DFT results

PBEsol gives Ru2NbN3 (P-3m1) a computed bandgap of 0.0 eV. PBE gives Mg2C2O3S3 (C2) an aggregate shear-wave velocity VS of 2.139 km s⁻¹ and a θD from elastic constants of 271.7 K. LDA gives MgPbCl2Br2 (Cm) (remark: doubtful) an average electron effective mass of 0.95 m₀. Experimentally, unstrained AuAl2 (Fm-3m) has a band gap of 0 eV (a metal, no gap). PBEsol predicts that purple plague (AuAl2) (Fm-3m) (+1% uniaxial strain along [111], other dimensions held) has a computed bandgap of 0.0 eV. In experiments on MgZn2O3 (alloy, P63mc), the band gap is 3.99 eV (film, optical transmission). LDA predicts that MgZn2O3 (P3m1) has a computed bandgap of 1.2 eV. PBE gives ScY2AlN4 (P4mm) a volume of 13 Å³/atom. PBEsol predicts that an ultrathin sheet of Sb4Se5S (in-plane uniaxial ε = -0.8%, ⊥ shortest lattice translation) has a unit-cell parameter a of 3.917 angstrom, a lattice parameter b of 13.99 angstrom, a mean nearest-neighbour distance of 2.609 angstrom, a vertical height h between the lowest and highest atoms of 6.917 angstrom, a minimum first-shell distance around Se of 2.615 angstrom and a maximum first-shell bond length around selenium of 3.143 angstrom. PBEsol predicts that VC (P-6m2) ((0001) biaxial strain, ε∥ = +2%, ε⊥ = 0) has an electronic density of states near the Fermi level (within about 0.2 eV) of 0.829 states/eV per atom, a mean magnitude of the group velocity on the Fermi surface of 2.543 10⁵ m/s, a spin polarization near the Fermi level of -7.54 %, a highest spin magnetic moment among all atomic sites of 0.537 μ_B, an E_strain of 13.31 meV/atom and a mean in-plane stress (negative in compression) of 11.70 GPa.